Simulation summary

Crystal  Space group  System  Functional  Remark  V/N [Å3/atom]  measured
In$_2$Ga$_2$AsSb$_3$  Cm  under 3 GPa  r2SCAN+D3(BJ)+SOC  -  28.3  -
LaN$_2$  C2/c  -  BLYP  -  15.6  -
CdMn$_4$Se$_4$Te  Cm  -  DFT (PBEsol)  not the ground state  26.4  -
Sn$_5$S$_2$Se$_2$Te  R3m  -  DFT (PBEsol)  -  26.1  -
ScCoH$_6$  R$\bar{3}$m  -  r2SCAN meta-GGA  -  6.4  -
AgCuF$_6$  R$\bar{3}$  biaxial ε$_∥$ = +2.4%, (11$\bar{2}$0) plane  SevenNet-0 (machine-learned potential)  -  15.2  -
Sr3ZnMg3Si2  P-62m  -  revTPSS  -  25.7  -
MgIr$_2$ZnGa$_2$  P$\bar{3}$m1  -  DFT (PBEsol)  -  14.3  -
Sr$_4$Ti$_3$O$_{10}$  I4/mmm  biaxial ε$_∥$ = -1.6%, (110) plane  r2SCAN meta-GGA  -  12.3  -
zincblende ZnSe  F$\bar{4}$3m  uniaxial strain ε = +3% along [111]  DFT (PBEsol)  -  22.8  unstrained ZnSe (F-43m): volume 22.76 Å³/atom (diffraction)
Na$_2$In$_3$Br$_4$Cl  C2/m  -  BLYP  -  34.8  -
Ag2HgGeTe4  I-4  -1.5% biaxial strain in the (001) plane  SG4  -  30.9  -
Ti$_5$V  P$\bar{6}$2m  -  PET-OMAD-S (machine-learned potential)  -  16.1  -
As$_2$SeSCl$_2$  Pm  -  HSE06+D3(BJ)  -  23.1  -
Ta5Al  Cmmm  -  r2SCAN+SOC  -  17.6  -
GeO$_2$  Fddd  -  PET-OMAD-S (machine-learned potential)  -  10.5  GeO2 (P42/mnm): volume 9.23 Å³/atom (diffraction)